DFT results

crystal & space group & case & functional & remark & result & experimental value \\
\hline
monoclinic BaTiO3 & Pm & V_{O}^{0} (next to 2 Ti), under -1% of biaxial strain in the (001) plane, 30-atom cell, from the pure elements & DFT (PBEsol) & - & formation energy E_f 5.60 eV & - \\
WMoSTe3 & P3m1 & neutral Mo vacancy, 24-atom cell & DFT (PBE) & doubtful & cell spin magnetic moment 0.000 Bohr magnetons & - \\
B2 RuAl & - & - & WC & - & average DOS within approximately ±0.4 eV of the Fermi level 0.734 states/eV per atom & - \\
GaAlO3 & Cm & - & DFT (PBEsol) & - & computed widest gap in the density of states around E_F 3.106 eV; computed ε(lowest unoccupied) − ε(highest occupied) 3.106 eV & GaAlO3 (alloy, R-3c): band gap 6.45 eV (film, XPS energy-loss onset) \\
trigonal GaAlAsSb(11-20) & P3m1 & 6.3 Å film & PET-OMAD-S (machine-learned potential) & - & surface energy σ 0.57 J/m^2 & - \\
cubic ordered Al0.75In0.25N & Pm-3m & - & r²SCAN+D3(BJ) & doubtful: it includes the strain energy of another functional's geometry & mixing enthalpy with respect to Fm-3m AlN and Fm-3m InN 294.1 meV/atom & - \\
AlN & F-43m & (110) surface, 9.3 Å film & BLYP & doubtful: it includes the strain energy of another functional's geometry & surface energy σ 2.26 J/m^2 & - \\
rhombohedral InGaMgO4 & R3m & - & DFT (PBEsol) & - & formation energy from the elements -2.11 eV atom⁻¹ & - \\
orthorhombic HfTaNb4N6 & Amm2 & V_{Nb}^{0} (site 1 of 4), 24-atom cell, from the pure elements & PET-OMat-S (machine-learned potential) & - & formation energy E_f 2.27 eV & - \\
LaMn2Ge2 & I4/mmm & - & DFT (PBEsol) & - & unit-cell parameter a 4.006 Å; length of lattice vector c 10.90 Å; density 7.480 g/cm^3; mean nearest-neighbour distance 2.559 Å; shortest interatomic distance d_min 2.411 Å & a = 4.198, c = 10.985 Å (ThCr2Si2 type, powder, X-ray diffraction) \\
orthorhombic K3Cl2Br(001) & Immm & 13.8 Å film & PBE0@PBE & - & computed minimum direct band gap 6.181 eV & - \\
rhombohedral ordered Ga0.5Al1.5O3 & R-3 & V_{Al}^{0} (site 2 of 2), 40-atom cell & DFT (PBE) & - & cell spin magnetic moment 3 Bohr magnetons; maximum spin magnetic moment on a single atom 0.419 Bohr magnetons & - \\